| Formula | Space group | System | observed | Functional | Remark | Result |
|---|---|---|---|---|---|---|
| SrAl2Se4 | I422 | - | - | r²SCAN | - | average electron effective mass 0.39 mₑ |
| Ti4NiPd | P4/mmm | - | - | PET-OMat-S (machine-learned potential) | - | frequency of the lowest Γ-point optical mode (negative values denote imaginary frequencies) 101.6 cm-1 |
| LaRu2RhB2 | Cmmm | - | - | PBEsol | without LO-TO splitting | highest-frequency Γ mode without LO–TO splitting 602 cm-1 |
| Y2CuSn | P4/mmm | - | - | PBEsol | - | near-Fermi-level density of states (DOS, window half-width ≈ 0.2 eV) 0.909 states/eV per atom; Fermi-surface average of vF 2.830 10⁵ m/s; arithmetic mean of the Voigt and Reuss shear moduli 28.32 GPa; Young's modulus E in the Hill approximation 75.11 GPa; elastic stiffness coefficient c11 113.2 GPa; elastic stiffness coefficient c12 33.14 GPa |
| anatase TiO2 | I4_1/amd | uniaxially strained by +1.6% along [001], zero transverse strain | unstrained TiO2 (anatase, I41/amd): smallest direct gap 3.98 eV (experiment quoted from earlier work) | r²SCAN | - | calculated Eg^dir 2.858 eV |
| Mg2AuAg | I-4m2 | - | - | PBEsol | - | frequency of the lowest Γ-point optical mode (negative values denote imaginary frequencies) 90.87 cm-1; phonon-limited in-plane resistivity ρab at 300 K 4.422 uOhm cm; phonon-limited resistivity along the c axis at 300 K 8.084 uOhm cm; EPC constant λ 0.186; electronic MFP λe (T = 300 K) 27.51 nm |
| Hf3N | P6_322 | - | - | MS-B86bl | - | calculated band gap 0.00 eV |
| CoNi3 | I4/mmm | - | - | AM05 | - | E_f 0.00 eV/atom |
| SnGeO4 | I-4m2 | -1.6% biaxial strain in the (001) plane | - | rigid-ion Morse (force field) | - | total energy per atom referenced to zero strain 6.768 meV atom⁻¹; average in-plane normal stress (+ tensile, − compressive) -5.845 GPa |
| Ba4Se3Te | I4/mmm | +1% uniaxial strain along [110], other dimensions held | - | PBE0 | - | calculated band gap 3.32 eV |
| Cd4Zn2Se2Te3S | P1 | - | - | PBEsol | - | E_f -0.49 eV/atom |
| MgLu2N | P6_3/mmc | - | - | PET-OMat-S (machine-learned potential) | - | frequency of the lowest Γ-point optical mode (negative values denote imaginary frequencies) 20.84 cm-1 |
| Na2InGaH4 | Amm2 | ε_[001] = +1.6%, uniaxial | - | r²SCAN | - | volume per atom 16.3 A^3/atom |
| MnAl2 | P6/mmm | - | - | HSE06 | not the ground state | near-Fermi-level density of states (DOS, window half-width ≈ 0.2 eV) 0.422 states/eV per atom; spin polarization near EF 0.51 %; maximum local spin moment 4.146 μ_B |
| Y3Ag4InSe8 | C2/m | - | - | HSE06 | - | calculated Eg^dir 1.363 eV |
| CaInGe | P6_3/mmc | - | - | HISS | - | frequency of the lowest Γ-point optical mode (negative values denote imaginary frequencies) -85.87 cm-1 |